{"compound": "WMo2Ge4Si2(110) slab", "space_group": "Fmm2, #42", "system": "t_film = 8.0 Å", "method": "PBEsol", "density of electronic states g(E) within roughly 0.2 eV on either side of the Fermi level [states/eV per atom]": 0.508}
{"compound": "ScZrIn", "system": "thin film exposing the (100) face, thickness ≈ 8 Å, Tl substituted for the outermost In", "method": "TASK", "work function Φ [eV]": 2.46}
{"compound": "Pd2Te3", "space_group": "R-3, #148", "method": "LDA", "density of electronic states g(E) within roughly 0.2 eV on either side of the Fermi level [states/eV per atom]": 0.572}
{"compound": "MgMo4Ir5", "space_group": "P4/mmm, #123", "system": "neutral Mo-site vacancy (VMo) (site 2 of 2), 40-atom supercell, elemental reference states", "method": "PET-OMat-S (machine-learned potential)", "E_f [eV]": 2.77}
{"compound": "CdHg4Se2Te3(100) slab", "space_group": "I-4m2, #119", "system": "t_film = 6.8 Å", "method": "HSEsol", "ionization energy [eV]": 5.48}
{"compound": "Al2AsSb", "space_group": "I-42d, #122", "system": "substitutional Ga impurity at the Al site (GaAl), x_Ga = 12.5%", "method": "SOGGA11-X", "calculated largest Eg near the Fermi energy [eV]": 3.449, "calculated E_gap (HOMO-LUMO) [eV]": 3.449}
{"compound": "Ni2Mo3O8", "space_group": "P63mc", "method": "HSE03", "calculated largest Eg near the Fermi energy [eV]": 2.505, "calculated E_gap (HOMO-LUMO) [eV]": 2.505, "largest local magnetic moment (spin contribution) [Bohr magnetons]": 1.738, "observed": "band gap 1.7 eV (polar hexagonal A2Mo3O8 (kamiokite type), single crystal, optical transmittance), ordered moment 1.1 μB (hexagonal, polar honeycomb M2Mo3O8 type, single crystal, for Ni, 2 K, single-crystal neutron diffraction)"}
{"compound": "Hf2Sb", "space_group": "I4/mmm", "system": "(001) surface, 14.2 Å film", "method": "r2SCAN", "density of electronic states g(E) within roughly 0.2 eV on either side of the Fermi level [states/eV per atom]": 1.088}
{"compound": "TiRhCu2", "space_group": "P4/mmm, #123", "system": "neutral Rh-on-Ti antisite defect (RhTi), 32 atoms per supercell", "method": "PBEsol", "density of electronic states g(E) within roughly 0.4 eV on either side of the Fermi level [states/eV per atom]": 0.823}
{"compound": "Sn2CdHgS4", "space_group": "P2/m, #10", "method": "r2SCAN", "density of electronic states g(E) within roughly 0.4 eV on either side of the Fermi level [states/eV per atom]": 0.185}
{"compound": "Zr2Ir3In2", "space_group": "R-3m, #166", "method": "PBEsol", "B0 [GPa]": 165}
{"compound": "IrBiSb", "space_group": "P21/c, #14", "method": "rev-vdW-DF2", "remark": "doubtful: it includes the strain energy of another functional's geometry", "enthalpy of formation [eV/atom]": -0.08}
{"compound": "Au4GeSb3", "space_group": "Pm-3m", "method": "r2SCAN", "lattice parameter a [Å]": 5.634}
{"compound": "Zr8CN2", "space_group": "C2/m, #12", "method": "vdW-DF2", "density of electronic states g(E) within roughly 0.4 eV on either side of the Fermi level [states/eV per atom]": 0.704}
{"compound": "Na2PdSe2(100) slab", "space_group": "Cmc21, #36", "system": "t_film = 3.7 Å", "method": "HISS", "calculated direct band gap [eV]": 2.332}
{"compound": "Sr2TiRuO6", "space_group": "P4/mmm, #123", "method": "WC", "density of electronic states g(E) within roughly 0.4 eV on either side of the Fermi level [states/eV per atom]": 0.360}
{"compound": "MgYPd2(110) slab", "space_group": "P4/mmm, #123", "system": "t_film = 9.5 Å", "method": "PBEsol", "work function Φ [eV]": 3.64}
{"compound": "beta-tantalum heminitride", "system": "substitutional Ba impurity at the Ta site (BaTa), on 1 of 18 sublattice sites", "method": "BEEF-vdW", "density of electronic states g(E) within roughly 0.4 eV on either side of the Fermi level [states/eV per atom]": 0.374}
{"compound": "Nb2S", "space_group": "C2/m, #12", "system": "substitutional Cl impurity at the S site (ClS) (site 1 of 2), on 1 of 12 sublattice sites", "method": "r2SCAN+SOC", "density of electronic states g(E) within roughly 0.4 eV on either side of the Fermi level [states/eV per atom]": 0.543}
{"compound": "Cs2MnCl6", "space_group": "Fm-3m, #225", "system": "neutral Cl-site vacancy (VCl), 36 atoms per supercell", "method": "vdW-DF-cx", "total magnetic moment per cell [Bohr magnetons]": 13, "largest local magnetic moment (spin contribution) [Bohr magnetons]": 3.569}
{"compound": "ScRu2Ga2(100) slab", "space_group": "P4/mbm, #127", "system": "t_film = 7.0 Å", "method": "HSE06", "calculated band gap [eV]": 0.00}
{"compound": "CrPO4F", "space_group": "C2/c", "method": "r2SCAN", "largest local magnetic moment (spin contribution) [Bohr magnetons]": 1.848}
{"compound": "La3Ir7Pt2", "space_group": "C2/m, #12", "system": "substitutional Ce impurity at the La site (CeLa) (16-fold site), on 1 of 9 sublattice sites", "method": "r2SCAN", "density of electronic states g(E) within roughly 0.4 eV on either side of the Fermi level [states/eV per atom]": 0.767}
{"compound": "NaAlSe2", "space_group": "C2/c, #15", "system": "substitutional I impurity at the Se site (ISe), on 1 of 16 sublattice sites", "method": "rMS-RPBEl", "total magnetic moment per cell [Bohr magnetons]": 0.999, "largest local magnetic moment (spin contribution) [Bohr magnetons]": 0.203}
{"compound": "Ca3SeC3(11-20) slab", "space_group": "P-6m2, #187", "system": "t_film = 8.1 Å", "method": "LDA", "calculated band gap [eV]": 0.79}
{"compound": "Ru2AuAl3(110) slab", "space_group": "P4/mmm, #123", "system": "t_film = 8.7 Å", "method": "MS0", "remark": "doubtful: it includes the strain energy of another functional's geometry", "E_surf [J/m2]": 2.01}
{"compound": "PbAl2SnO6", "space_group": "Amm2, #38", "method": "MACE-MPA-0 (machine-learned potential)", "highest Gamma-point phonon wavenumber of the calculated cell [cm^-1]": 761.7}
{"compound": "Hf2Ti3VN6", "space_group": "Pm", "method": "PBEsol", "density of electronic states g(E) within roughly 0.4 eV on either side of the Fermi level [states/eV per atom]": 0.476, "spin polarization near the Fermi level [%]": 13.04, "largest local magnetic moment (spin contribution) [Bohr magnetons]": 0.751}
{"compound": "kesterite CZGeS", "system": "substitutional Ti impurity at the Zn site (TiZn), on 1 of 4 sublattice sites", "method": "r2SCAN", "substitutional energy [eV]": -0.39}
{"compound": "PdNi", "space_group": "P3m1, #156", "method": "PBEsol", "net spin moment [μ_B/atom]": 0.50}
{"compound": "chromium selenide bromide", "space_group": "Pmmn, #59", "system": "freestanding sheet, 1-layer", "method": "LDA", "electron affinity χ [eV]": 5.56}
{"compound": "LaPt2B", "space_group": "P3212, #153", "system": "substitutional Sr impurity at the La site (SrLa), on 1 of 9 sublattice sites", "method": "HSE06", "substitutional energy [eV]": 0.93}